With DFT-r2SCAN, we obtain for tetragonal Sr4ZnAl (#123) (on the lattice of Ca4ZnAl) (remark: doubtful) a N(E) within ~0.2 eV of EF of 0.538 states/eV per atom.

Calculations on tetragonal CuTiGe (#139) with DFT-HSE06 yield a formation enthalpy of -0.49 eV atom⁻¹.

With r2SCAN+SOC, we obtain for hexagonal Ca3ZnAl3Ge2 (#189) a formation enthalpy of -0.51 eV atom⁻¹.

With rVV10, we obtain for monoclinic SbO2 (antimony(III,V) oxide) (#12) a calculated Eg^dir of 1.796 eV. Experimentally, SbO2 (Pna21) has a band gap of 3.26 eV (powder, UV-vis absorption at room temperature).